DFT results

compound; symmetry; case; experiment; theory; mean atomic volume [Å³/atom]
Nb2FeC; P6_3/mmc, hexagonal; -; -; r2SCAN; 13.9
Na2CoH5; P4/mmm; -; -; r2SCAN; 10.2
molybdenite (MoS2); P6_3/mmc, hexagonal; -; volume = 17.73 Å³/atom (diffraction); r2SCAN+rVV10; 18.2
LaThTe; I4/mmm, tetragonal; -; -; r2SCAN+rVV10; 31.1
InTe; P6_3/mmc, hexagonal; -; InTe (Fm-3m): volume = 29.22 Å³/atom (diffraction); r2SCAN+rVV10; 35.9
Ag3P16I3; Pmn21; -; -; r2SCAN; 25.6
α-Na2S2; P-62m; -; Na2S2 (R-3m): volume = 26.23 Å³/atom (diffraction); r2SCAN; 22.3
Sc2Re3Si4; P21/c; -; Sc2Re3Si4 (P41212): volume = 15.04 Å³/atom (diffraction); r2SCAN; 15.0
KAl2Ge; P4/nmm, tetragonal; -; -; r2SCAN; 23.0
double perovskite Ba2ScNbO6; Fm-3m, cubic; -; -; HSE06+D3; 13.5
Pb2CdTeO6; R-3; -; -; HSE06; 14.1
RbK2Au3As2; R-3m; -; -; r2SCAN+rVV10; 27.3
Ag2HgGeF8; P2/m; -; -; r2SCAN+D4; 15.1
Ca(N3)2; Fddd, orthorhombic; -; -; HSE06; 13.4
Sc(CN2)F; Amm2, orthorhombic; -; -; HSE06; 12.7
Ca2GaNbO6; R3, rhombohedral; spin-paired calculation; -; r2SCAN; 11.6
Rb3MoO3F3; R3, rhombohedral; -; -; r2SCAN; 19.0
YIrB2; Pnma, orthorhombic; -; -; r2SCAN; 12.5
Cs8Ta7SbF48; R3; -; -; r2SCAN; 19.4
HfTe3; P2_1/m, monoclinic; -; -; r2SCAN+rVV10; 29.1
I2O5; P2_1/c, monoclinic; -; -; r2SCAN+D4; 15.2
Nb2W; I4/mmm, tetragonal; -; -; r2SCAN; 17.2
Li2HfBr6; C2/m, monoclinic; -; -; r2SCAN+rVV10; 26.7
LiPtAg; F-43m, cubic; -; -; r2SCAN; 19.1
NaBaSeF; P4/nmm, tetragonal; -; -; r2SCAN+rVV10; 23.8
K2NaVO4; P2_1/m, monoclinic; -; -; r2SCAN; 16.1
cubic Ag2O; Pn-3m; -; volume = 17.98 Å³/atom (diffraction); r2SCAN; 17.9
ZrCrB4; Cmmm; -; -; PBEsol; 8.8
YbCl2; Pnnm, orthorhombic; -; YbCl2 (Pbca): volume = 25.61 Å³/atom (diffraction); r2SCAN; 27.9
Cs5Pb3F11; Ima2, orthorhombic; -; -; r2SCAN; 24.0
BiInSe2; R-3m, rhombohedral; -; -; r2SCAN+rVV10; 28.1
MgPdIn; F-43m, cubic; -; -; r2SCAN; 21.1